Simulation summary

Calculations on a two-dimensional crystal of monoclinic PbSnS₂ (space group P2₁/m, No. 11) (2-layer-thick film) with rev-vdW-DF2 yield an ionisation energy of 4.05 eV.
Calculations on orthorhombic Li₂CdSiO₄ (space group Pmm2, No. 25) with MACE-MPA-0 (machine-learned potential) yield an average volume per atom of 9.6 Å^3/atom. In experiments on Li2CdSiO4 (Pnma), the volume is 11.11 Å³/atom (diffraction).
Calculations on AlGa2P3 (space group Cmc21) with PBE yield a calculated minimum direct band gap of 1.621 eV.
With MACE-MPA-0 (machine-learned potential), we obtain for rhombohedral Hf₂Zr₃CN₄ (space group R-3m, No. 166) a bulk modulus B of 260 GPa.
Calculations on hexagonal TaNbW₂Se₈ (space group P-6m2, No. 187) with LDA yield a density of states N(E) averaged over approximately EF ± 0.4 eV of 0.375 states/eV per atom.
With MACE-MPA-0 (machine-learned potential), we obtain for monoclinic BaSr₃Hg₂Bi₄ (space group Cm, No. 8) a bulk modulus B of 28 GPa.
With PBEsol, we obtain for a (1 0 0)-oriented surface of monoclinic HfZrO₄ (HZO) (space group P2₁, No. 4) (10.1 Å thick) a conduction band minimum below the vacuum level of 3.69 eV.
Calculations on monoclinic Al₂AsN(0 1 0) surface (space group Cm, No. 8) (7.1 Å thick) with r2SCAN yield an ionisation energy of 4.59 eV.
Calculations on tetragonal TiVO₄ (space group P-42₁m, No. 113) with PW91 yield a magnetization M of 0.17 μB/atom.
Calculations on a (110)-oriented film of AlAs (aluminum arsenide) (~14 Å thick, outermost As replaced by P) with LDA yield an ionisation energy of 5.54 eV.
Calculations on orthorhombic GeSiO₄(1 1 0) surface (space group C222₁, No. 20) (10.1 Å thick) with PBE yield a conduction band minimum below the vacuum level of 4.52 eV.
With PBEsol, we obtain for orthorhombic FeCoPt₂ (space group Cmmm, No. 65) a cell parameter a of 5.354 Å, a lattice parameter b of 29.49 Å and a unit-cell parameter c of 2.678 Å.
Calculations on alpha-cristobalite germania with PBE (remark: doubtful: it includes the strain energy of another functional's geometry) yield a formation energy of -1.55 eV atom⁻¹. In experiments on GeO2 (phase not stated), the formation enthalpy is -539.2 kJ/mol.
Calculations on the neutral P vacancy (V_P) (site 2 of 2) in rhombohedral Al₅P₂As₃ (space group R3m, No. 160) (40-atom simulation cell, with respect to the elemental phases) with SevenNet-l3i5 (machine-learned potential) yield a defect formation energy of 3.90 eV.
Calculations on monoclinic Zr₆CN₅(1 0 0) surface (space group C2/m, No. 12) (4.8 Å thick) with MACE-MPA-0 (machine-learned potential) yield a surface energy of 2.51 J/m^2.
With PET-OMat-S (machine-learned potential), we obtain for orthorhombic TiWSi₄(1 1 0) surface (space group F222, No. 22) (6.1 Å thick) a surface energy of 2.36 J/m^2.